{"compound": "Li2HfF6", "space_group": "P-31m", "system": "at 9 GPa", "expt.": "Li2HfF6 (P-31m) at ambient pressure: volume = 11.06 Å³/atom (293 K, diffraction)", "method": "r2SCAN", "volume [Å3/atom]": 9.8}
{"compound": "Fe7Pt", "space_group": "Cmmm", "system": "-1% biaxial strain in the (010) plane", "method": "PBEsol", "volume [Å3/atom]": 11.6}